First-principles data

Ni5O8 [R-3m, #166]; r2SCAN+U; incompressibility 131 GPa
Li2ZrI6 [P-31c, #163], no spin; r2SCAN+rVV10; E_form -1.19 eV atom⁻¹
Mn3Fe3Ga2 [Pmmm, #47]; r2SCAN meta-GGA; incompressibility 121 GPa
Fe2CoPdPt4 [P4mm, #99]; r2SCAN meta-GGA; cell volume per atom 14.1 A^3/atom
Hf6Zn6N [Fd-3m]; r2SCAN meta-GGA; G-modulus 69 GPa; Young's modulus (Y) 175 GPa
Ag2MnF6 [P-3m1, #164]; r2SCAN meta-GGA; E_form -2.06 eV atom⁻¹
Zn2GeSiN4 [P2_1, #4]; r2SCAN meta-GGA; E_form -0.65 eV atom⁻¹
TaPt2 [Cmcm], pH: 7; a Pourbaix diagram (r2SCAN, with tabulated energies of ions and oxides); Pourbaix decomposition energy at pH 7 and 1.23 V 3.10 eV atom⁻¹; proportion of atoms other than O and H forming aqueous or gaseous species at 1.23 V and pH 7 0.00 %; V(O-containing solid products)/V(parent) at pH 7, E = 1.23 V 2.2
Er5GeS4(310) surface [I4/m, #87]; r2SCAN meta-GGA; molecular NH3 adsorption energy (DFT, r2SCAN) -0.96 eV
CdGaSbSe [Pca2_1, #29]; r2SCAN+rVV10; net magnetic moment μ 0.00 μB/atom
Li2HfMoO6 [R3], neutral O vacancy, O-rich; r2SCAN meta-GGA; formation enthalpy 4.82 eV
manganese thiophosphate [C2/m, #12], neutral vacancy on the Mn sublattice, Mn-rich; r2SCAN+rVV10; formation enthalpy 3.41 eV
TiMnGe [P-62m, #189]; r2SCAN meta-GGA; incompressibility 114 GPa
Ba3In2O5F2 [I4/mmm]; G₀W₀@r2SCAN (with r2SCAN's spin-orbit coupling added); computed Eg^dir (G0W0+SOC) 4.93 eV; computed direct QP gap minus fundamental QP gap (G_0W_0, SOC included) 0.98 eV
Lu24Cu7MoO48 [P1, #1]; r2SCAN+U; incompressibility 154 GPa
CsPt2Se3 [R-3m]; r2SCAN meta-GGA; r2SCAN high-frequency relative permittivity 8.37